First-principles data

Calculations on AuCoSn8 (C222) with PET-OMat-S (machine-learned potential) yield an arithmetic mean of the Voigt and Reuss shear moduli of 20.73 GPa and a Young's modulus (Voigt–Reuss–Hill average) of 54.72 GPa.
Calculations on TiRu (P4/nmm) with PBEsol (remark: without LO-TO splitting) yield a highest optical phonon frequency at Γ of 310 cm^-1.
With PBE, we obtain for niobium pentoxide (Pmm2) (+1.6% biaxial strain in (010), no Poisson relaxation) a calculated energy band gap of 1.29 eV. In the lab, unstrained Nb2O5 (amorphous) shows a band gap of 3.4 eV.
With PBEsol, we obtain for ordered PdIn0.5Al1.5 (Fmm2) (+1% biaxial strain parallel to (100)) a calculated energy band gap of 0.00 eV.
With PBE, we obtain for RhCo (R-3m) a magnetic moment of 0.00 Bohr magnetons per atom.
Calculations on Ba3HfTi2O9 (Pmm2) (+1.6% biaxial strain parallel to (001)) with LAK (remark: doubtful) yield a directional harmonic mean hole mass ⟨1/mh*⟩⁻¹ of 1.325 m_e.
With PET-OMat-S (machine-learned potential), we obtain for Pt3Zn3Ga2 (Pmm2) (remark: without LO-TO splitting) a highest optical phonon frequency at Γ of 222 cm^-1.
With LDA, we obtain for CoAl2 (Cmmm) a volume of 12.2 A^3/atom.
With r²SCAN, we obtain for Ta2Al3C4 (P6_3/mmc) an enthalpy of formation of -0.41 eV atom⁻¹.
With PBE+D3(BJ), we obtain for HfSnS4 (C2/m) (-3.6% uniaxial strain along [001]) a longest Hf bond length in the first coordination shell of 2.551 angstrom and an average transverse strain of 0.940 %.
Calculations on a sheet of ordered GaTeCl0.5I0.5 (under an in-plane biaxial strain of +1.5%) with HSE03 (remark: doubtful) yield a conduction band minimum below the vacuum level of 4.25 eV.
Calculations on Fe2CoNi (P4mm) with RPBE yield a magnetic moment of 1.95 Bohr magnetons per atom.
Calculations on GaAl2PAs2 (P3m1) (+1.5% uniaxial deformation along [0001], cell otherwise fixed) with PBE yield an average electron effective mass of 0.08 m_e.
With PBE, we obtain for Tb2Mn12B7 (Pm) a volume of 10.6 A^3/atom.
With r²SCAN, we obtain for Hf4Co7Ge6 (Im-3m) (-2.4% biaxial strain parallel to (110)) (remark: doubtful: the average over energy may be far from the value at the Fermi level itself, and can even change the other way) a DOS within ~0.4 eV of EF of 0.380 states/eV per atom.
With PBE, we obtain for Heusler MnNi2Sn (Fm-3m) a volume of 13.9 A^3/atom. Measurements on it find a volume of 13.91 Å³/atom (diffraction).
With LDA, we obtain for gallium arsenide (P6_3/mmc) (remark: doubtful) a DOS within ~0.2 eV of EF of 0.154 states/eV per atom.
Calculations on Ba2RuTaO6 (P4/mmm) (+3% biaxial strain in the (001) plane, other dimensions held) with SCAN yield a DOS within ~0.2 eV of EF of 0.488 states/eV per atom and a maximum site-projected spin moment of 0.000 μB.
With PBEsol, we obtain for TaWC2 (C2/m) (-1.5% biaxial strain parallel to (001)) a DOS within ~0.2 eV of EF of 0.353 states/eV per atom, a strain energy of 11.11 meV atom⁻¹ and a mean biaxial stress (tension positive) of -11.16 GPa.
With PET-OMat-S (machine-learned potential), we obtain for Si6C4SnGe (P1) (+0.5% biaxial strain in the (001) plane) a strain energy of 0.531 meV atom⁻¹ and a mean biaxial stress (tension positive) of 1.266 GPa.
With HSE06, we obtain for a sheet of BiInSeTe2 a calculated smallest direct gap of 1.403 eV.
Calculations on In3N2As (Imm2) (+2% biaxial strain parallel to (001)) with PBEsol yield a calculated energy band gap of 0.00 eV.
Calculations on B2NP (Cmm2) with PET-OMAD-S+D3(BJ) (machine-learned potential) yield a lowest optical phonon frequency at Γ (imaginary shown as negative) of -47.44 cm^-1.
With PET-OMAD-S (machine-learned potential), we obtain for beta-TaNO (P21/c) (-3.6% uniaxial strain along [001], other dimensions held) a strain energy of 20.68 meV atom⁻¹ and a uniaxial normal stress (compression negative) of -16.90 GPa.
Calculations on cadmium chloride (R-3m) with LDA yield a B0 of 31 GPa.
Calculations on ordered Ga0.5Al0.5Bi (P3m1) (+3% biaxial strain in (0001), no Poisson relaxation) with WC (remark: doubtful) yield a DOS within ~0.2 eV of EF of 0.058 states/eV per atom.
With PBEsol, we obtain for Pb6S5Se (C2/m) (at 4 GPa) a volume of 24.6 A^3/atom.
With HSE06, we obtain for AgCuO (Cmme) (under 5 GPa pressure) (remark: doubtful: the step to a band edge, which was taken from another method's bands, may not hold here) a calculated energy band gap of 0.71 eV.
Calculations on orthorhombic dicalcium stannide (sheared by +1.5% between the [010] and [100] axes) with PBE yield an average nearest-neighbor distance ⟨dNN⟩ of 3.219 angstrom, a shortest Sn nearest-neighbour distance of 3.154 angstrom and a longest Sn bond length in the first coordination shell of 3.718 angstrom.
With GW (G₀W₀@PBE), we obtain for PtS (P42/mmc) (+2% biaxial strain in the (001) plane, other dimensions held) a calculated smallest direct gap of 1.249 eV. When unstrained PtS (P42/mmc) is measured, the optical gap is 0.8 eV (300 K, direct).
Calculations on Nb2CN (P3m1) (-1.5% biaxial strain parallel to (0001)) with PBE (remark: doubtful) yield an average vF of 3.515 10⁵ m/s.
Calculations on SnPO3 (C2/m) with optB88-vdW (remark: doubtful) yield a directional harmonic mean hole mass ⟨1/mh*⟩⁻¹ of 1.240 m_e.